| crystal | symmetry | system | functional | remark | result | measured |
|---|---|---|---|---|---|---|
| KTaO2 | P63/mmc | - | HSE | - | enthalpy of formation -2.12 eV per atom | - |
| IrZnGe | P4/nmm | - | r²SCAN | - | crystallographic density Dx 11.51 g/cm^3; E_compound − E_competing phases 52 meV per atom; crystal binding energy relative to isolated atoms 4.41 eV per atom; DOS at the Fermi level 0.30 per eV per atom | - |
| half-Heusler MnAuSb | - | - | r²SCAN | - | modulus of rigidity 23 GPa; elastic modulus 63 GPa | - |
| RbTl5O3 | P31m | - | r2SCAN+rVV10 | - | magnetic moment 0.00 μB per atom | - |
| Ba2HfTiO6 | P4mm | - | r²SCAN | - | crystallographic density Dx 7.19 g/cm^3; E_compound − E_competing phases 2 meV per atom; crystal binding energy relative to isolated atoms 6.75 eV per atom | - |
| Ni3Cr2O6 | C2/m | - | r2SCAN+U | - | V/N 9.7 Å^3/atom | - |
| Cs2Li2HfTe4 | C222 | - | DD-r2SCANH with spin-orbit coupling | - | calculated energy gap 3.18 eV | - |
| Cr3F7 | C2/m | - | r2SCAN+U | - | V/N 12.9 Å^3/atom | - |
| cesium tungstate (Cs2WO4) | Fd-3m | - | r²SCAN | - | enthalpy of formation -2.30 eV per atom | - |
| Ti2F5 | C2/c | - | r2SCAN+U | - | calculated energy gap 0.69 eV | - |
| PbFeO2 | Imma | - | r2SCAN+U | - | magnetic moment 0.00 μB per atom | - |
| copper ditelluride (CuTe2) | Pa-3 | - | HSE | - | calculated energy gap 0.00 eV | band gap 0 eV (a metal, no gap) |
| zinc oxalate (ZnC2O4) | P21/c | - | HSE | - | V/N 10.9 Å^3/atom | - |
| lutetium manganite (LuMnO3) | Pnma | - | r²SCAN | - | magnetic moment 0.00 μB per atom | - |
| FeVF6 | R-3 | start: HSE06 | DFT (HSE06) | - | HSE06 band gap before the G0W0 quasiparticle correction 2.53 eV | - |
| Chevrel-phase Mo3Te4 | - | - | r2SCAN+D4 | - | magnetic moment 0.00 μB per atom | - |
| Rb2CuRhBr6 | Fm-3m | - | HSEsol | - | V/N 26.7 Å^3/atom | - |
| Cs4Au2(CN)Cl | Cm | - | r2SCAN+rVV10 | - | bulk modulus B0 18 GPa | - |
| LiNiCuGe | F-43m | - | r²SCAN | - | enthalpy of formation -0.22 eV per atom | - |
| NaSrFeRhO6 | R3 | - | r2SCAN+U | - | largest site-resolved magnetic moment 3.84 μB; spontaneous magnetization 0.00 T; min(E_non-FM) − EFM -49 meV per magnetic atom | - |
| CaMgTe2 | Pna21 | - | GGA-PBE | - | calculated direct band gap 1.90 eV | - |
| calcite-type barium carbonate | - | - | r²SCAN | - | enthalpy of formation -2.38 eV per atom | BaCO3 (witherite, Pnma): formation enthalpy -1216.3 kJ/mol (298 K) |
| CsCuNiF6 | Imma | - | r2SCAN+U | - | spin polarisation of the current along its most favourable direction 0.0 %; largest altermagnetic band splitting 0.00 eV; average altermagnetic spin splitting 0.000 eV; energy gain of the most stable altermagnetic configuration over the lowest non-altermagnetic one -13.5 meV per magnetic atom | - |
| La2BeTiO6 | R-3 | - | HSE | - | calculated direct band gap 4.79 eV; crystallographic density Dx 6.54 g/cm^3; E_compound − E_competing phases 155 meV per atom | - |
| Cs2FeO4 | C2/m | - | HSE | - | Heyd–Scuseria–Ernzerhof (HSE06) energy gap Eg 3.54 eV | - |
| KSiF5 | P42/mmc | - | GGA-PBE | - | V/N 20.0 Å^3/atom | - |
| BiFeO3 | Ima2 | - | r2SCAN+U | - | V/N 12.6 Å^3/atom | BiFeO3 (R3c): volume 12.47 Å³/atom (295 K, diffraction) |
| Fe2NiPd | Pmmm | - | r²SCAN | - | largest site-resolved magnetic moment 3.08 μB; spontaneous magnetization 1.64 T; unsigned degree of spin polarisation at EF 54 %; min(E_non-FM) − EFM 40.3 meV per magnetic atom | - |
| Ba(OH)2·2H2O | Pm | - | r2SCAN+rVV10 | - | magnetic moment 0.00 μB per atom | - |
| LiMnTaO4 | Imma | - | r2SCAN+U | - | crystallographic density Dx 6.28 g/cm^3; E_compound − E_competing phases 80 meV per atom | - |
| CuBe2F6 | C2/c | - | r²SCAN | the magnetic order is undecided | largest site-resolved magnetic moment 0.76 μB; spontaneous magnetization 0.07 T; min(E_non-FM) − EFM 0.0 meV per magnetic atom | - |
| URhIn | P-62m | - | r²SCAN | - | largest site-resolved magnetic moment 2.27 μB; spontaneous magnetization 0.00 T; unsigned degree of spin polarisation at EF 0.0 %; min(E_non-FM) − EFM -34 meV per magnetic atom | - |